r2SCAN predicts that AgC2N3 [Pnma] (-2% axial strain in the [001] direction) has a length of lattice vector a of 16.10 Å, a unit-cell edge length b of 3.577 Å, a unit cell dimension c of 6.084 Å, a D_calc of 3.297 g cm⁻³, an avg. NN distance r_NN of 1.339 Å and a shortest C–X distance (X in the first shell) of 1.167 Å. In the lab, AgC2N3 (Pnma) shows a = 16.133, b = 3.612, c = 5.983 Å (diffraction, on the paper's own axes).
r2SCAN gives YWN3 [P21/m] a length of lattice vector a of 5.718 Å, a unit-cell edge length b of 3.631 Å, a unit cell dimension c of 7.922 Å, a D_calc of 6.681 g cm⁻³, an avg. NN distance r_NN of 1.968 Å and a β (conventional cell) of 107.9 deg.
r2SCAN predicts that Al5P4As [Imm2] (pressurized to 8 GPa) has a length of lattice vector a of 3.799 Å, a unit-cell edge length b of 18.99 Å, a unit cell dimension c of 5.369 Å, a D_calc of 2.861 g cm⁻³, an avg. NN distance r_NN of 2.316 Å and a shortest Al–X distance (X in the first shell) of 2.309 Å.
r2SCAN predicts that Ca6Mg2O [Fm-3m] has a length of lattice vector a of 10.25 Å, a D_calc of 1.881 g cm⁻³ and an avg. NN distance r_NN of 2.724 Å.
r2SCAN predicts that Cu2SnS3 [Imm2] (pressurized to 6 GPa) has a length of lattice vector a of 3.793 Å, a unit-cell edge length b of 11.24 Å, a unit cell dimension c of 5.254 Å, a D_calc of 5.070 g cm⁻³, an avg. NN distance r_NN of 2.263 Å and a shortest Cu–X distance (X in the first shell) of 2.236 Å. In the lab, Cu2SnS3 (ZnS type, F-43m) at ambient pressure shows a density of 4.74 g/cm³ (directly measured, not X-ray).
PBEsol predicts that HgSbP [P3m1] has a length of lattice vector a of 3.834 Å, a unit cell dimension c of 5.455 Å, a D_calc of 8.448 g cm⁻³ and an avg. NN distance r_NN of 2.724 Å.
r2SCAN predicts that Sr2TiRuO6 [I4/m] (pressurized to 5 GPa) has a length of lattice vector a of 5.479 Å, a unit cell dimension c of 7.794 Å, a D_calc of 5.964 g cm⁻³, an avg. NN distance r_NN of 2.075 Å, a shortest Ti–X distance (X in the first shell) of 1.933 Å and a maximum distance from Ti to its first-shell neighbors of 1.937 Å.
HSE06 predicts that MgCd2SSe2 [Cmc21] has a length of lattice vector a of 12.75 Å, a unit-cell edge length b of 7.330 Å, a unit cell dimension c of 6.882 Å, a D_calc of 4.536 g cm⁻³, an avg. NN distance r_NN of 2.530 Å and a mean separation ⟨d⟩ between cadmium and its 4 closest neighbors of 2.632 Å.
HSE06 predicts that cubic Cs2NaAlF6 [Fm-3m] has a length of lattice vector a of 8.670 Å, a D_calc of 4.380 g cm⁻³, an avg. NN distance r_NN of 2.152 Å, a shortest Al–X distance (X in the first shell) of 1.837 Å and a maximum distance from Al to its first-shell neighbors of 1.837 Å. Measurements on it find a = 8.628 Å (cubic elpasolite, high-pressure form).
r2SCAN gives CdSiN2 [I-42d] (at 10 GPa) a length of lattice vector a of 4.742 Å, a unit cell dimension c of 7.982 Å, a D_calc of 6.236 g cm⁻³, an avg. NN distance r_NN of 1.853 Å, a shortest N–X distance (X in the first shell) of 1.724 Å and a maximum distance from N to its first-shell neighbors of 1.724 Å.
r2SCAN gives CsTiO6I [P312] a length of lattice vector a of 5.185 Å, a unit cell dimension c of 6.774 Å, a D_calc of 4.249 g cm⁻³ and an avg. NN distance r_NN of 2.029 Å.
HSE06 gives InGa3P3As [Amm2] (-0.5% axial strain in the [001] direction) a length of lattice vector a of 3.982 Å, a unit-cell edge length b of 7.976 Å, a unit cell dimension c of 11.21 Å, a D_calc of 4.585 g cm⁻³, an avg. NN distance r_NN of 2.395 Å and a shortest As–X distance (X in the first shell) of 2.467 Å.